Simulation summary

PBEsol predicts that BaAlGeH in P3m1, trigonal (-2.25% uniaxial strain along [0001]) (remark: without LO-TO splitting) has a highest phonon wavenumber at q = 0 (without LO–TO splitting) of 1247 cm-1. In the lab, unstrained BaAlGeH (P3m1) shows a highest zone-centre phonon of 1250 cm⁻¹ (powder, infrared and inelastic neutron scattering).

BLYP predicts that SrCr2As2 in I4/mmm (+1.2% uniaxial strain along [001]) has a net magnetic moment μ of 0.00 Bohr magnetons per atom.

rev-vdW-DF2 gives WOTe in P-6m2, hexagonal (remark: doubtful: differences from other cells or methods may come from unequal k-meshes, smearings or other settings; without LO-TO splitting) a highest phonon wavenumber at q = 0 (without LO–TO splitting) of 655 cm-1.

PET-OMat-S (machine-learned potential) predicts that Ir3VO8 in Cmmm has an incompressibility of 234 GPa.

PBEsol predicts that Y2NBr3 in Ibam, orthorhombic (at 1.5 GPa) has an electron effective mass of 0.96 mₑ.

PBE gives Hf4CN2 in I-4m2, tetragonal (-2.25% uniaxial strain along [110]) an average lateral strain of 0.699 %.

r2SCAN gives SnSi3O8 in P3, trigonal (on the lattice of GeSi3O8) a theoretical minimum direct energy gap of 4.227 eV.

PBE gives RhPtPb4 in Cmme, orthorhombic (+1% uniaxial strain along [100]) a longest Pt–neighbour distance in the first coordination sphere of 3.049 Å and an average lateral strain of -0.343 %.

PBE gives HfWO5 in Pmn21 a theoretical energy band gap of 0.95 eV.

PBE gives BC2N in P2221 a unit-cell edge length a of 3.602 Å, a unit-cell parameter b of 3.650 Å, a c-axis lattice parameter of 3.608 Å, a mass per unit volume of 3.420 g/cc and a mean nearest-neighbour distance of 1.555 Å.

r2SCAN gives Li6CSe in P-6m2, hexagonal a mass per unit volume of 2.101 g/cc and a mean nearest-neighbour distance of 2.171 Å.

PBE gives a sheet of Bi4SSe5 (remark: doubtful: it includes the strain energy of another functional's geometry) a ΔEf of -0.36 eV atom⁻¹.

r2SCAN gives InAl3O6 in R3 (+2.4% biaxial strain in the (0001) plane) a theoretical minimum direct energy gap of 4.082 eV.

PBE+D3 gives MgZn4S5 in R3m, rhombohedral (+3% biaxial strain in the (0001) plane, other dimensions held) a mh* (harmonic average over directions) of 0.481 mₑ.

PET-OMat-S (machine-learned potential) gives ScHfFe4 in F-43m (+3% biaxial strain in the (110) plane, other dimensions held) a strain-induced change in total energy of 24.47 meV atom⁻¹ and an average in-plane stress (tensile positive) of 9.540 GPa.

PET-OMat-S (machine-learned potential) gives LiCo3Fe3Ge4 in R3m, rhombohedral (-0.5% biaxial strain in the (11-20) plane) a volume per atom of 12.5 Å³ per atom.

PBEsol gives a sheet of Bi2SSeTe (-1.5% biaxial strain in its plane) (remark: doubtful) a conduction band minimum below the vacuum level of 4.50 eV.

GFN1-xTB (tight binding) gives SnSi3Ge4 in P-43m, cubic a volume per atom of 24.1 Å³ per atom.

PBEsol predicts that Cu2AuAl in Fm-3m, cubic (at 2.5 GPa) (remark: without LO-TO splitting) has a highest phonon wavenumber at q = 0 (without LO–TO splitting) of 250 cm-1.

PBE gives BeGa2O4 in P21/m, monoclinic (+3.6% biaxial strain in the (001) plane) a volume per atom of 12.0 Å³ per atom.

PBE predicts that InAlAsN in Pmm2, orthorhombic has a ΔEf of -0.24 eV atom⁻¹.

PBE+U predicts that CuCdVF6 in P-31c has a volume per atom of 13.9 Å³ per atom.

SevenNet-l3i5 (machine-learned potential) predicts that TiMoC in P3m1, trigonal has a ΔEf of -0.53 eV atom⁻¹.

PBEsol predicts that α-gallium mononitride has a unit-cell edge length a of 3.181 Å, a c-axis lattice parameter of 5.184 Å, a mass per unit volume of 6.120 g/cc, a mean nearest-neighbour distance of 1.945 Å, a minimum distance from Ga to its nearest neighbors of 1.945 Å and a longest Ga–neighbour distance in the first coordination sphere of 1.952 Å. Experimentally, it has a = 3.19, c = 5.18 Å (hexagonal) and a density of 6.1 g/cm³ (298 K).